Simulation summary

tetragonal Ga₂GeSe (space group I4̄2d), start: r²SCAN; GW (G₀W₀@r²SCAN); calculated band gap 1.24 eV
Sr3Ga2O6 (space group I4/mmm); r²SCAN+rVV10; calculated band gap 1.78 eV
triclinic Rb₃GeO₃NH₂ (space group P1̄); HSE06; calculated band gap 4.72 eV
cubic Zn₃N₂; HSE06; calculated band gap 0.92 eV [experimental value: Zn3N2 (cubic anti-bixbyite, Ia-3): optical gap = 1.35 eV (film, optical transmittance and reflectance)]
monoclinic TiK₁₆Si₇Se₈S₁₆ (space group Cm); HSE06; calculated band gap 2.96 eV
rhombohedral TiSrO₃ (space group R3c); HSE06; calculated band gap 3.66 eV [experimental value: TiSrO3 (Pm-3m): band gap = 3.2 eV (298 K)]
rhombohedral Ir₃Sr₂O₈ (space group R3̄m); HSE06; calculated band gap 1.24 eV
monoclinic Zr₄C₃O (space group C2/m); r2SCAN; calculated band gap 0.00 eV
BaYCuSe3 (space group Cmcm); HSE06; calculated band gap 1.78 eV
hexagonal Zn₃LuN₃ (space group P6₃/mmc); DD-RSH-CAM with spin-orbit coupling; calculated band gap 1.89 eV
rhombohedral Ag₃NSeO₃ (space group R3c); HSE06; calculated band gap 2.04 eV
triclinic Al₈CoBe₈Si₇N₂₄ (space group P1); PBE0; calculated band gap 3.04 eV